Calculated properties

PtMgSrGe2 in I-4m2 | PET-OMat-S (machine-learned potential) | atomic volume: 21.0 Å^3/atom
ordered Si0.25Ge0.75 in R3m, under biaxial strain of -3% in the (0001) plane | MACE-MPA-0 (machine-learned potential) | atomic volume: 21.6 Å^3/atom
AuLiAt2 in P3m1 | DFT (r2SCAN) | atomic volume: 36.7 Å^3/atom
Cu5Ti in Cmmm | r2SCAN+SOC | atomic volume: 12.3 Å^3/atom
TiZr3N4O2 in Cm | DFT (r2SCAN) | atomic volume: 13.1 Å^3/atom
karelianite (V2O3), under biaxial strain of -3% in the (10-10) plane | DFT-PBEsol | atomic volume: 9.1 Å^3/atom [experimental value: unstrained V2O3 (R-3c): volume = 9.86 Å³/atom (diffraction)]
TaP in I41md, uniaxially strained by -2.4% along [110] | B1WC | atomic volume: 15.1 Å^3/atom
TiMo5Sb2 in P-4m2 | HSEsol | atomic volume: 15.9 Å^3/atom
AlIn2LiCl6 in Fm-3m | rSCAN | atomic volume: 23.1 Å^3/atom
Al3GaPSb3 in R3m | DFT (LDA) | atomic volume: 26.2 Å^3/atom
CuIrTi in Cmcm, at 2.5 GPa | PET-OMAD-S (machine-learned potential) | atomic volume: 13.5 Å^3/atom
rock-salt BaTe in Fm-3m, at 1 GPa | DFT (r2SCAN) | atomic volume: 42.7 Å^3/atom [experimental value: BaTe (Fm-3m) at ambient pressure: volume = 42.62 Å³/atom (diffraction)]